PbSnSeTe [P4/mmm], -2% uniaxial strain along [110] | DFT-LDA | strain energy: 5.982 meV per atom | σ (uniaxial, tension positive): -3.287 GPa
cubic Ag2O | PET-MAD-S 1.6 (machine-learned potential) (remark: without LO-TO splitting) | maximum zone-center phonon frequency (no LO-TO splitting): 542 cm-1 [measured: highest zone-centre phonon = 540 cm⁻¹ (powder, 300 K, far-infrared absorption)]
LiCaBi [F-43m] | GGA-PBEsol | calculated Eg (direct): 1.565 eV
ordered CdTe0.25S0.75 [P-43m], +0.8% uniaxial strain along [111] | PET-MAD-S 1.6+D3(BJ) (machine-learned potential) | strain energy: 0.330 meV per atom | σ (uniaxial, tension positive): 0.471 GPa
GaAl5N6 [P3m1] | GGA-PBEsol | calculated Eg (direct): 3.189 eV
B1 YN | DFT-LDA | VRH shear modulus G: 135.7 GPa | Young's modulus E in the Hill approximation: 325.4 GPa | C11: 369.1 GPa | C12: 85.31 GPa | C44: 131.8 GPa | νH: 0.199
NbSe2, sheet, +2% biaxial strain in its plane | GGA-PBE (remark: without LO-TO splitting) | maximum zone-center phonon frequency (no LO-TO splitting): 271 cm-1
Hf3Mo3Sn2 [R32], -2.4% biaxial strain in the (11-20) plane | SevenNet-l3i5 (machine-learned potential) | strain energy: 14.28 meV per atom | half-trace of the in-plane stress tensor (compression negative): -5.256 GPa
KAgMnS2 [I-4m2] | PET-OMat-S (machine-learned potential) (remark: not the ground state) | formation energy from the elements: -0.65 eV/atom
Mo2SeTe3 [P3m1] | DFT-LDA | lowest Γ-point phonon frequency excluding acoustic modes (imaginary reported as negative): 26.31 cm-1
ordered Mg0.25Zn0.75O [P3m1], +1% biaxial strain in the (0001) plane | GGA-PBE (remark: without LO-TO splitting) | maximum zone-center phonon frequency (no LO-TO splitting): 561 cm-1
AgCu2In [F-43m] | MACE-MPA-0 (machine-learned potential) | lowest Γ-point phonon frequency excluding acoustic modes (imaginary reported as negative): 102.6 cm-1
Rb3Ca2Cl7 [I4/mmm], -1% biaxial strain in the (110) plane | GGA-PBEsol | volume per atom: 31.1 Å^3/atom
NbZrTi2O8 [Pmm2] | RPBE (remark: doubtful: the run may have ended in a false, metastable or unconverged electronic or spin state) | net magnetic moment μ: 0.03 μB per atom
WRu3 [Pm-3m], on the lattice of NbRu3 | MACE-MPA-0 (machine-learned potential) | VRH shear modulus G: 169.7 GPa | Young's modulus E in the Hill approximation: 422.1 GPa | C11: 454.3 GPa | C12: 184.6 GPa | C44: 197.9 GPa | νH: 0.244
Ga2NAs [R3m], +1.5% uniaxial strain along [1-100], other dimensions held | MACE-MPA-0 (machine-learned potential) | strain energy: 1.267 meV per atom | σ (uniaxial, tension positive): 1.573 GPa
CrMnSi2 [Pmn21], on the lattice of TiMnSi2 | GGA-PBEsol | net magnetic moment μ: 0.73 μB per atom
CSiGe2 [R3m] | GGA-PBEsol (remark: doubtful: it includes the strain energy of another functional's geometry) | formation energy from the elements: 0.53 eV/atom
TiSnTe4 [Imma] | MACE-MPA-0 (machine-learned potential) (remark: without LO-TO splitting) | maximum zone-center phonon frequency (no LO-TO splitting): 215 cm-1
ordered Ga0.5Al0.5N [P3m1], -2% biaxial strain in the (0001) plane | GW (G₀W₀@PBE) | calculated VBM–CBM gap: 4.40 eV
ordered In0.5Ga0.5S [P-3m1], on the lattice of InGaSe2 | PBE+D3(BJ) | average nearest-neighbor distance: 2.494 angstrom | mean S-site bond distance (CN = 3): 2.494 angstrom
Sn4ZnO5 [R-3m] | SevenNet-0 (machine-learned potential) (remark: without LO-TO splitting) | maximum zone-center phonon frequency (no LO-TO splitting): 394 cm-1
NiAs-type SnCu [P63/mmc] | GGA-PBEsol | lowest Γ-point phonon frequency excluding acoustic modes (imaginary reported as negative): 125.2 cm-1
CsFeGaF6 [Imma] | PBE+U | unit cell dimension a: 7.402 angstrom | cell parameter along the b axis: 7.549 angstrom | unit-cell edge length c: 10.62 angstrom
fcc Cu, +0.8% uniaxial strain along [111] | GGA-PBEsol | volume per atom: 11.3 Å^3/atom [measured: unstrained Cu (Fm-3m): volume = 11.60 Å³/atom (diffraction)]
CrMnV2O8 [C2/m], -1% biaxial strain in the (001) plane | GGA-PBE | maximum atom-resolved spin moment: 3.626 Bohr magnetons | strain energy: 1.601 meV per atom | half-trace of the in-plane stress tensor (compression negative): -2.193 GPa
rutile TiO2 [P42/mnm], -0.5% biaxial strain in the (001) plane | PET-MAD-S 1.6 (machine-learned potential) | strain energy: 0.589 meV per atom | half-trace of the in-plane stress tensor (compression negative): -1.828 GPa
GaAl6BAs8 [P-42m] | GGA-PBE | effective mass of electrons: 0.17 m₀
LuCeSn6 [P4/mmm] | GGA-PBE | volume per atom: 26.1 Å^3/atom
In2GaSb3 [I-4m2] | GGA-PBEsol | bulk modulus B: 45 GPa
HfWFe2 [P4/mmm] | GGA-PBEsol | DOS near EF (about ±0.2 eV): 0.799 states/eV per atom | avg. Fermi velocity vF: 3.148 10⁵ m/s | spin polarization P close to the Fermi level: 62.38 % | maximum atom-resolved spin moment: 1.085 Bohr magnetons
AgCuO [Cmcm] | GW (G₀W₀@PBE) | calculated Eg (direct): 1.657 eV